cubic CsRbHgTe (No. 216) | r²SCAN | volume: 43.0 A^3/atom
CsYSnCl6 (P312), -1.5% biaxial strain in the (0001) plane | r²SCAN | volume: 37.8 A^3/atom
orthorhombic HfTi2SiO8 (No. 35), at 4.5 gigapascals | r²SCAN | volume: 10.1 A^3/atom
tetragonal YAl2Ga2 (No. 139) | HSE06 | volume: 19.8 A^3/atom
CaPd2As4 (I4/mmm) | rev-vdW-DF2 | volume: 23.5 A^3/atom
KLi2Sb (R3m) | r²SCAN | volume: 30.4 A^3/atom
tetragonal BaCa4Cd (No. 123), (001) plane strained biaxially by -1.5% | HSEsol | volume: 40.0 A^3/atom
WC-type RuB, (10-10) plane strained biaxially by +1% | SG4 | volume: 10.0 A^3/atom
tetragonal MgTaCo2 (No. 123), (001) plane strained biaxially by +1.6% | PBEsol | volume: 13.9 A^3/atom
trigonal ordered Mg0.5Zn0.5RuGa (No. 164) | LDA | volume: 13.7 A^3/atom
YSH (P-6m2) | LDA | volume: 14.2 A^3/atom
trigonal Al2TaC3 (No. 164) | MS0 | volume: 10.2 A^3/atom
CrB-type VB, uniaxially strained by -0.8% along [010] | PBEsol | volume: 8.8 A^3/atom [measured: unstrained VB (Cmcm): volume 9.43 Å³/atom (diffraction)]
monoclinic NiV2Te4 (No. 12) | HSE06 | volume: 20.7 A^3/atom
orthorhombic ordered Sn0.125Ge0.625Si0.25 (No. 35), (001) plane strained biaxially by +1.5% | HSE06 | volume: 24.0 A^3/atom
L10 AuCu (No. 123), uniaxially strained by +2% along [100] | HSE06 | volume: 14.9 A^3/atom [measured: unstrained AuCu (P4/mmm): volume 14.39 Å³/atom (diffraction)]
orthorhombic HfGe3Zr4N2 (No. 69) | HSE03 | volume: 17.5 A^3/atom
tetragonal IrPd (No. 123) | optB86b-vdW | volume: 14.6 A^3/atom
tetragonal Mg3BN3 (No. 123) | LDA | volume: 10.5 A^3/atom [measured: Mg3BN3 (P63/mmc): volume 12.46 Å³/atom (diffraction)]
orthorhombic LaScS3 (No. 63) | MACE-MPA-0 (machine-learned potential) | volume: 22.2 A^3/atom
tetragonal ZrGeSb (No. 129), uniaxially strained by +1% along [001] | r²SCAN | volume: 21.3 A^3/atom
HgI (I4/mmm) | rev-vdW-DF2 | volume: 35.5 A^3/atom [measured: volume 35.39 Å³/atom (diffraction)]
monoclinic V3Zn6Al2Ga (No. 12) | LDA | volume: 13.1 A^3/atom
tetragonal HfTiCu (No. 129) | vdW-DF2 | volume: 18.0 A^3/atom